First-principles data

compound & symmetry & theory & longitudinal acoustic velocity (polycrystalline average) [km s⁻¹] & aggregate shear-wave velocity V_S [km s⁻¹] & θ_D from the mean sound velocity [K] & expt. \\
\hline
Ta5VCr2 & #139 & HSE & 4.253 & 1.458 & 196.6 & - \\
BaSr4Ca & Amm2 & GGA-PBEsol & 2.732 & 1.554 & 138.6 & - \\
NaPbIrH6 & #216 & MACE-MPA-0 (machine-learned potential) & 3.200 & 1.425 & 210.5 & - \\
Rb2TeBrCl3I2 & Cm & GGA-PBEsol & 2.051 & 1.097 & 111.3 & - \\
ordered NaInAs0.5P0.5 & #2 & GGA-PBEsol & 3.533 & 1.869 & 210.9 & - \\
MgZn2HgSe2Te2 & Pm & GGA-PBEsol & 3.558 & 1.781 & 196.5 & - \\
ZrCoBi & F-43m & MACE-MPA-0 (machine-learned potential) & 4.903 & 2.591 & 317.9 & longitudinal speed of sound 4.613 km/s (polycrystal, 295 K, ultrasonic speeds of sound), transverse speed of sound 2.558 km/s (polycrystal, 295 K, ultrasonic speeds of sound), Debye temperature 314 K (polycrystal, 295 K, from elastic constants, ultrasonic speeds of sound) \\
RhCoZnAl & F-43m & SevenNet-l3i5 (machine-learned potential) & 5.776 & 2.603 & 372.6 & - \\
V6CrGa & Pm-3 & MACE-MPA-0 (machine-learned potential) & 5.297 & 2.794 & 394.2 & - \\
Sb4SiSe4S4 & #44 & GGA-PBEsol & 3.165 & 1.187 & 134.0 & - \\
TiVMoCo & F-43m & MACE-MPA-0 (machine-learned potential) & 6.166 & 3.086 & 430.3 & - \\
B1 ZnO & - & GGA-PBEsol & 6.338 & 3.167 & 494.9 & ZnO (P63mc): transverse speed of sound 2.86 km/s (298 K); ZnO (hexagonal, point group 6mm, P63mc): longitudinal speed of sound 6400 m/s, or 6.4 km/s (single crystal, extensional mode); ZnO (zincite, P63mc): Debye temperature 410 K (from elastic constants) \\
Na2LiRhH6 & #225 & PET-OMAD-S (machine-learned potential) & 5.434 & 3.392 & 527.4 & - \\
MoMnFeGa & #216 & MACE-MPA-0 (machine-learned potential) & 5.876 & 3.014 & 426.8 & - \\
RuFeRhGa & #216 & SevenNet-0 (machine-learned potential) & 4.840 & 1.527 & 216.5 & - \\
Ca6Sn2O & Fm-3m & SevenNet-l3i5+D3(BJ) (machine-learned potential) & 4.660 & 2.716 & 304.5 & - \\